First-principles data

Compound & Space group & Case & Method & Remark & Result & expt. \\
\hline
TaNiCo4 & F-43m & - & PBEsol & - & mean atomic volume 12 Å3/atom & - \\
TaVN2 & P-3m1 & - & PBEsol & - & mean atomic volume 10 Å3/atom & - \\
kyanite (Al2SiO5) & P-1 & (100) biaxial strain, ε∥ = -3.6%, ε⊥ = 0 & r2SCAN & - & effective mass of electrons 0.44 m_e & - \\
VAu2 & Immm & - & PBEsol+SOC & not the ground state & mean density of states in a window of roughly ±0.2 eV centred on EF 1.095 states/eV per atom; maximum site-projected spin moment 1.488 μB; largest single-atom μ_orb (magnitude) 0.082 μB & - \\
BiSb5Se6Te3 & P3m1 & - & HSE06+D3 & - & a-axis length 4.111 angstrom; length of lattice vector c 29.77 angstrom; ρ_calc 6.383 g/cm³; avg. NN distance rNN 2.866 angstrom & - \\
Ba3FeTa2O9 & P-3m1 & biaxial ε∥ = +3%, (0001) plane & r2SCAN & - & mean atomic volume 14 Å3/atom & - \\
La2Rh4FeAs3 & P-4m2 & - & AM05 & doubtful: it includes the strain energy of another functional's geometry & enthalpy of formation -0.8 eV/atom & - \\
sodium bismuth titanate (NaBiTi2O6) & C2/c & - & HISS & - & calculated smallest direct gap 5.348 eV; isotropic shear modulus μ (Hill approximation) 21.59 GPa; Hill-averaged Young's modulus 55.45 GPa; ν_VRH 0.284; longitudinal sound speed in the polycrystalline material 3.998 km/s; isotropic aggregate VS 2.195 km/s & Na0.5Bi0.5TiO3 (alloy, R3c): optical gap = 3.03 eV (ceramic, UV-visible) \\
PtSTe & F-43m & - & TM & - & mean atomic volume 24 Å3/atom & - \\
potassium aluminate (KAlO2) & Pbca & biaxial ε∥ = -1.6%, (001) plane & PBEsol & - & mean atomic volume 14 Å3/atom & unstrained KAlO2 (Pbca): volume = 14.35 Å³/atom (300 K, diffraction) \\
InB4N2As3 & R3m & - & r2SCAN & - & enthalpy of formation 0.1 eV/atom & - \\
MgCd2ZnTe4 & R3m & biaxial ε∥ = -1.5%, (0001) plane & r2SCAN & - & effective mass of electrons 0.13 m_e & - \\
ferroelectric LiNbO3 & R3c & - & MACE-MPA-0 (machine-learned potential) & - & mean atomic volume 11 Å3/atom & volume = 10.62 Å³/atom (293 K, diffraction) \\
Sr3ZnO4 & Amm2 & cell parameters taken from Ba3ZnO4 & HSE06 & - & avg. NN distance rNN 2.284 angstrom; average Sr-site bond length (4 nearest neighbors) 2.479 angstrom & - \\
TiSn3S7Se & R3m & +1% uniaxial strain parallel to [0001] & GW (G0W0 from HSE06) & - & calculated smallest direct gap 1.698 eV & - \\
Cs2N3Br & P4/mbm & - & rSCAN & - & calculated electronic band gap 4.5 eV & - \\
C2H2N2O & Pnma & under an applied pressure of 1 GPa & r2SCAN+D3(BJ) & doubtful: it relaxed to a cell whose proportions differ from the given one's by over 8% & calculated electronic band gap 4.2 eV & - \\
BST50 (BaSrTi2O6) & P4/mmm & biaxial ε∥ = +0.8%, (001) plane & PBEsol & - & mean atomic volume 12 Å3/atom & - \\
Co4Al3Ni3 & P3m1 & - & PBEsol & - & mean density of states in a window of roughly ±0.2 eV centred on EF 1.017 states/eV per atom; spin polarization P close to the Fermi level -46.75 %; maximum site-projected spin moment 1.768 μB & - \\
β-tungsten monoboride & Cmcm & under uniaxial strain of +1.6% in the [010] direction, other dimensions fixed & BEEF-vdW & - & mean density of states in a window of roughly ±0.2 eV centred on EF 0.432 states/eV per atom; average Fermi velocity 6.235 10⁵ m/s; strain energy Es 4.036 meV per atom; applied uniaxial stress (σ > 0 for tension) 7.472 GPa & - \\
silicon (Si) & Pm-3m & biaxial ε∥ = +0.75%, (001) plane & r2SCAN & - & mean density of states in a window of roughly ±0.2 eV centred on EF 0.405 states/eV per atom; average Fermi velocity 13.61 10⁵ m/s & - \\
Mo2SbTe3 & P-3m1 & - & vdW-DF2 & doubtful: it includes the strain energy of another functional's geometry & enthalpy of formation 0.5 eV/atom & - \\
Y2ScInN4 & Cmmm & - & LDA & - & mean atomic volume 13 Å3/atom & - \\
InB3N2As2 & Cm & under an applied pressure of 3 GPa & HSE06 & - & calculated electronic band gap 0.0 eV & - \\